DFT results

[hybrid DFT (HSE06)] HfZrMoN3 (space group P-6m2), neutral vacancy on the nitrogen sublattice (V_N) (next to 3 Hf and 3 Zr), relative to the pure elements, supercell of 48 atoms (remark: doubtful: it includes the strain energy of another functional's geometry): defect formation enthalpy ΔHf = 3.37 eV
[PET-OMat-S (machine-learned potential)] Ca2CoC2N2 (space group C2/c), manganese substituting for cobalt (Mn_Co), sublattice concentration 1/4: substitution energy = -0.36 eV
[r²SCAN+rVV10+SOC] antiperovskite Ti3AlC, gallium substituting for aluminum (Ga_Al), sublattice concentration 1/8: substitution energy = -0.23 eV
[DFT (r2SCAN)] NaMnCl3 (space group R-3): maximum atom-resolved spin moment = 4.574 Bohr magnetons
[MACE-MPA-0 (machine-learned potential)] Fe4Co3Ni (space group R-3m), neutral vacancy on the nickel sublattice (V_Ni), relative to the pure elements, supercell of 32 atoms: defect formation enthalpy ΔHf = 1.48 eV
[DFT (PBEsol)] NbMoO5 (space group P4/nmm), F substituting for O (next to 1 Nb), 1 in 20: electronic DOS in a window of about ±0.4 eV centered on the Fermi energy = 0.347 states/eV per atom
[HISS] Pt2Sn3 (space group P63/mmc): electronic DOS in a window of about ±0.4 eV centered on the Fermi energy = 0.247 states/eV per atom
[hybrid DFT (HSE06)] Al5P3Sb2 (space group Imm2): atomic volume = 23.7 Å³ per atom
[DFT (r2SCAN)] Zr3TiMo2N6 (space group C2/m): separation of the closest pair of atoms = 2.122 Å
[DFT (r2SCAN)] Ga2AlBP4 (space group P3m1), silicon substituting for phosphorus (Si_P) (next to 1 Al and 3 Ga), sublattice concentration 1/16: lattice parameter a = 3.684 Å, lattice constant c = 12.43 Å, mean distance between the dopant and its 4 nearest neighbours = 2.352 Å, volume change per atom = 0.303 %
[HISS] KGaCr2O8 (space group C2/m), neutral vacancy on the oxygen sublattice (V_O) (site 1 of 3), supercell of 36 atoms (remark: doubtful: differences from other cells or methods may come from unequal k-meshes, smearings or other settings): maximum atom-resolved spin moment = 1.545 Bohr magnetons
[DFT (PBEsol)] TiZnGa (space group P-6m2): E_f = -0.38 eV per atom
[DFT (PBEsol)] In3AsSSe2 (space group Pmn21), (1 0 0)-oriented surface, film thickness 10.3 Å: electron affinity χ = 4.45 eV
[DFT (r2SCAN)] InGa5As6 (space group P-4m2), neutral vacancy on the gallium sublattice (V_Ga) (site 2 of 3), relative to the pure elements, supercell of 24 atoms: defect formation enthalpy ΔHf = 3.82 eV
[hybrid DFT (HSE06)] BaYF5 (space group C2/c): computed largest spacing between adjacent energy levels near the Fermi level = 9.563 eV, computed highest occupied to lowest unoccupied eigenvalue gap = 9.563 eV
[r²SCAN+SOC] Nb3V8Al (space group P3m1), tungsten substituting for vanadium (W_V) (site 2 of 4), sublattice concentration 1/24 (remark: doubtful: it includes the strain energy of another functional's geometry): substitution energy = 0.09 eV
[DFT (r2SCAN)] Zr2FeAl3 (space group R-3m), hafnium substituting for zirconium (Hf_Zr), sublattice concentration 1/8: lattice parameter a = 5.270 Å, lattice constant c = 12.66 Å, mean distance between the dopant and its 16 nearest neighbours = 3.098 Å, volume change per atom = -0.420 %
[DFT-LDA] LaAlGe (space group P63/mmc), indium substituting for aluminum (In_Al), sublattice concentration 1/12: electronic DOS in a window of about ±0.4 eV centered on the Fermi energy = 0.426 states/eV per atom
[hybrid DFT (HSE06)] Pd3Au2AgSn6 (space group C2/m), (1 0 0)-oriented surface, film thickness 6.6 Å: electronic DOS in a window of about ±0.2 eV centered on the Fermi energy = 0.335 states/eV per atom
[DFT-LDA] PuPd5Al2 (space group C2/m), scandium substituting for plutonium (Sc_Pu), sublattice concentration 1/4 (remark: doubtful): electronic DOS in a window of about ±0.4 eV centered on the Fermi energy = 1.026 states/eV per atom, spin polarization ratio near the Fermi energy = 73.07 %, total magnetization of the cell = 14.82 Bohr magnetons, maximum atom-resolved spin moment = 4.659 Bohr magnetons
[optB88-vdW] ZrTiTe4 (space group P2/m), neutral Te-on-Ti antisite, 24-atom cell, from the pure elements (remark: doubtful: it includes the strain energy of another functional's geometry): defect formation enthalpy ΔHf = 3.13 eV
[DFT (PBEsol)] ZnCuMo2O8 (space group P-1): mass density = 5.424 g/cm3, avg. NN distance rNN = 1.833 Å, lattice parameter a = 4.726 Å, average nearest-neighbor distance around Cu (CN = 4) = 1.937 Å, average nearest-neighbor distance around Zn (CN = 4) = 2.006 Å
[MGGAC] Mo3Al8 (space group C2/m), (1 0 0)-oriented surface, film thickness 13.5 Å: computed bandgap = 0.00 eV
[DFT (PBEsol)] Y3AuZn2 (space group P4/mmm), neutral vacancy on the gold sublattice (V_Au), supercell of 24 atoms: electronic DOS in a window of about ±0.4 eV centered on the Fermi energy = 0.865 states/eV per atom
[DFT (PBEsol)] Sr5MgSn2O (space group Cm): average distance from Sr to the nearest atom = 2.579 Å, average distance from Mg to the nearest atom = 2.085 Å
[TM] MgS2 (space group Pa-3) (remark: doubtful: it includes the strain energy of another functional's geometry): E_f = -1.09 eV per atom
[rMS-RPBEl] BaZn2Al (space group R3m), (11-20)-oriented surface, film thickness 6.5 Å (remark: doubtful): electronic DOS in a window of about ±0.2 eV centered on the Fermi energy = 0.700 states/eV per atom
[GAM] reidite (ZrSiO4), vanadium substituting for silicon, sublattice concentration 1/4: total magnetization of the cell = 0.999 Bohr magnetons, maximum atom-resolved spin moment = 0.976 Bohr magnetons
[DFT (r2SCAN)] PbO2 (space group Pnma), rhenium substituting for lead (Re_Pb), sublattice concentration 1/8: lattice parameter a = 8.312 Å, unit cell dimension b = 3.591 Å, lattice constant c = 5.715 Å, mean distance between the dopant and its 7 nearest neighbours = 2.084 Å, volume change per atom = 6.016 %
[SevenNet-l3i5 (machine-learned potential)] Sr2ZnReO6 (space group I4/m): atomic volume = 12.9 Å³ per atom [experimental value: volume 12.46 Å³/atom (diffraction)]
[optB88-vdW] Mg4PtPdGe2 (space group P-6m2), (11-20) surface, 8.8 Å film: workfunction = 4.11 eV
[HSE12s+SOC] Ca2RhAl3 (space group R-3m), neutral vacancy on the rhodium sublattice (V_Rh), supercell of 24 atoms: electronic DOS in a window of about ±0.4 eV centered on the Fermi energy = 0.419 states/eV per atom